DFT results

Within an optimally tuned hybrid with spin-orbit coupling, Pb3P4O13 (P1) is found to have a computed band gap of 6.22 eV. BaLaAlHfO6 (F-43m) was studied in HSEsol, where its computed band gap equals 5.10 eV. magnesium palladium silicide (Mg2Pd5Si) (Pbam) was studied in DFT-HSE06, where its computed band gap equals 0.00 eV. Within DFT-HSE06, In8Te12S3 (C2/c) is found to have a computed band gap of 1.64 eV. Within G0W0 with spin-orbit coupling, BeSnAsP (Cc) is found to have a computed band gap of 1.53 eV. beryllium scandium telluride (BeSc2Te4) (Pnma) (start: r²SCAN) was studied in GW (G₀W₀@r2SCAN), where its computed band gap equals 1.63 eV. LiGeTaO5 (P2_1/c) was studied in DFT-r2SCAN, where its computed band gap equals 4.43 eV. silicon sesquitelluride (Si2Te3) (P-3) was studied in DFT-HSE06, where its computed band gap equals 2.64 eV. Measurements on Si2Te3 (P-31c) find a band gap of 2.2 eV. Within DFT-HSE06, Na2CuSbTe3 (P2_13) is found to have a computed band gap of 1.55 eV. Within DFT-HSE06, TlIn3As2P2 (Cmm2) is found to have a computed band gap of 0.29 eV. Within DD-r2SCANH with spin-orbit coupling, CdZnSeS (Pca2_1) is found to have a computed band gap of 2.68 eV. Measurements on Cd0.5Zn0.5S0.5Se0.5 (wurtzite, P63mc) find a band gap of 2.45 eV (film, 300 K, optical transmission). Within DFT-HSE06, dilithium tungstate (Li2WO4) (I4_1/amd) is found to have a computed band gap of 5.69 eV. In the lab, Li2WO4 (R-3) shows an optical gap of 4.1 eV (direct-transition Tauc fit, Kubelka-Munk Tauc plot). Within DFT-HSE06, Sr2Ag2SeSF2 (P4mm) is found to have a computed band gap of 2.12 eV. Li3MgBeAl7Sb4Te8 (P1) was studied in DFT-HSE06, where its computed band gap equals 1.86 eV. magnesium iridium oxide (Mg3IrO6) (Ia-3) was studied in DFT-HSE06, where its computed band gap equals 1.94 eV. GeB4O7 (P-1) was studied in DFT-HSE06, where its computed band gap equals 4.83 eV. Within DFT-HSE06, mercury molybdenum telluride (HgMo2Te4) (P-3m1) is found to have a computed band gap of 1.26 eV. Hf2GeB2 (P-6m2) was studied in DFT-r2SCAN, where its computed band gap equals 0.00 eV. Within DFT-r2SCAN, rock salt zirconium(II) oxide is found to have a computed band gap of 0.00 eV. Within DFT-HSE06, GeSi3HBr (P2_1/m) is found to have a computed band gap of 1.86 eV. Within DFT-r2SCAN, Mg4InTe30O65 (R-3) is found to have a computed band gap of 0.00 eV. Within DFT-r2SCAN, Ga4Al12As15Te (I-43m) is found to have a computed band gap of 0.00 eV. Within DFT-r2SCAN, Ba2NbO4 (I4/mmm) is found to have a computed band gap of 0.00 eV. sodium copper zirconium oxide (NaCu3Zr2O6) (C2/m) was studied in DFT-HSE06, where its computed band gap equals 3.64 eV.